{"formula": "ordered Hf0.5Zr0.5N(010) surface", "sg": "#12", "case": "4.8 Å thick film", "xc": "DFT-PBE", "surface energy [J/m²]": 2.71}
{"formula": "C49 TiSi2(100) surface", "sg": "#63", "case": "5.3 Å thick film", "xc": "DFT-PBEsol", "average nearest-neighbour interatomic distance [angstrom]": 2.502, "slab thickness between the outermost nuclei [angstrom]": 3.964, "minimum distance between any two atoms [angstrom]": 2.446}
{"formula": "MgTa2O6(010) surface", "sg": "#31", "case": "11.0 Å thick film", "xc": "DFT-PBEsol", "calculated bandgap [eV]": 3.62, "experiment": "bulk MgTa2O6 (P42/mnm): band gap = 4.28 eV (absorption edge in optical transmission)"}
{"formula": "ordered MgSbSe1.5S1.5", "case": "nanosheet", "xc": "DFT-PBE", "remark": "doubtful", "ionization potential [eV]": 5.93}
{"formula": "ZnSnI5Br", "case": "nanosheet", "xc": "HSE06@PBE", "remark": "doubtful", "ionization potential [eV]": 6.66}
{"formula": "ordered Hf0.6Zr0.4N", "sg": "#166", "case": "neutral v(Hf) (site 1 of 2), 30 atoms per supercell", "xc": "DFT-PBE", "mean density of states in a window of roughly ±0.4 eV centred on EF [states/eV per atom]": 0.257}
{"formula": "Mg2PCl", "sg": "P-6m2", "case": "(11-20) surface, 9.0 Å film", "xc": "DFT-PBEsol", "calculated bandgap [eV]": 1.75}
{"formula": "ordered Hg0.5Zn0.5S0.5Se0.5(11-20) surface", "sg": "#156", "case": "6.1 Å thick film", "xc": "DFT-PBEsol", "surface energy [J/m²]": 0.27}
{"formula": "Ga5AlN6(10-10) surface", "sg": "#157", "case": "4.8 Å thick film", "xc": "DFT-PBE", "average nearest-neighbour interatomic distance [angstrom]": 1.877, "slab thickness between the outermost nuclei [angstrom]": 3.288, "minimum distance between any two atoms [angstrom]": 1.856}
{"formula": "L11 PtCu", "case": "neutral Pt(Cu), 32-site supercell, μ_Pt at the Pt-rich limit", "xc": "DFT-PBE", "energy of formation [eV]": 0.01}
{"formula": "Sc2AlN3", "sg": "#71", "case": "Hg(Al), -1.5% biaxial strain in the (001) plane (cubic {110}), 1 in 5 substituted", "xc": "AM05", "remark": "doubtful: the moment doesn't fit the electron count, so bands are partly filled on this k-mesh", "net μ_spin per cell [Bohr magnetons]": 0.890, "maximum local spin moment [Bohr magnetons]": 0.126}
{"formula": "SrCa5", "sg": "#12", "xc": "DFT-r2SCAN", "mean density of states in a window of roughly ±0.4 eV centred on EF [states/eV per atom]": 1.088}
{"formula": "L12 Pd3Sn", "sg": "Pm-3m", "case": "(111) surface, 9.3 Å film", "xc": "DFT-PBE", "average nearest-neighbour interatomic distance [angstrom]": 2.818, "slab thickness between the outermost nuclei [angstrom]": 6.982, "minimum distance between any two atoms [angstrom]": 2.801}
{"formula": "zinc-blende BP", "case": "neutral v(P), 32 atoms per supercell", "xc": "LAK", "calculated HOMO-LUMO gap [eV]": 0.000}
{"formula": "TiNiSi2(100) surface", "sg": "#31", "case": "3.8 Å thick film", "xc": "DFT (LDA)", "mean density of states in a window of roughly ±0.2 eV centred on EF [states/eV per atom]": 0.594}
{"formula": "CaMgH4", "sg": "P21/m", "case": "(100) surface, 11.5 Å film", "xc": "DFT-PBE", "slab thickness between the outermost nuclei [angstrom]": 12.71, "minimum distance between any two atoms [angstrom]": 1.788}
{"formula": "Mg3Zn3S5Se", "sg": "P3m1", "case": "neutral S vacancy (site 3 of 5), 36-atom cell, from the pure elements", "xc": "DFT-PBE", "energy of formation [eV]": 4.15}
{"formula": "ordered CuIn0.5Al0.5Se2", "sg": "#82", "case": "neutral Al(Cu) (site 2 of 2), 32 atoms per supercell", "xc": "DFT-PBEsol", "calculated HOMO-LUMO gap [eV]": 0.000}
{"formula": "AlIn4GaN6", "sg": "#8", "xc": "PET-MAD-S 1.6 (machine-learned potential)", "longitudinal sound speed in the polycrystalline material [km s⁻¹]": 6.310, "S-wave velocity of the polycrystalline material [km s⁻¹]": 3.386, "Debye characteristic temperature from elastic data [K]": 469.4}
{"formula": "rutile TiO2", "sg": "P42/mnm", "case": "(110) surface, 9.7 Å film", "xc": "DFT-PBE", "calculated bandgap [eV]": 1.42, "experiment": "bulk TiO2 (rutile, P42/mnm): band gap = 3.03 eV"}
{"formula": "HfN", "sg": "#71", "xc": "DFT-PBE", "mean density of states in a window of roughly ±0.4 eV centred on EF [states/eV per atom]": 0.304, "Drude ħω_p (rms average over x, y and z) [eV]": 9.151, "ρ × λ (directional average) [10⁻¹⁶ Ω m²]": 6.577, "experiment": "HfN (Fm-3m): plasma energy = 8.01 eV (film, 295 K, Drude-Lorentz fit to published optical spectra)"}
{"formula": "In4Ga2Se5S", "sg": "#8", "case": "nanosheet, layer count 1", "xc": "PET-MAD-S 1.6+D3(BJ) (machine-learned potential)", "cleavage energy Ecl [J/m²]": 0.30}
{"formula": "WAl12", "sg": "Im-3", "case": "In substituting for Al, 1 in 24", "xc": "DFT-r2SCAN", "lattice constant a [angstrom]": 7.578, "average distance from the impurity site to the 11 nearest atoms [angstrom]": 2.897, "volumetric strain based on volume per atom [%]": 1.829}
{"formula": "In4Se3(110) surface", "sg": "#58", "case": "9.3 Å thick film", "xc": "DFT-PBE", "remark": "doubtful: it includes the strain energy of another functional's geometry", "surface energy [J/m²]": 0.29}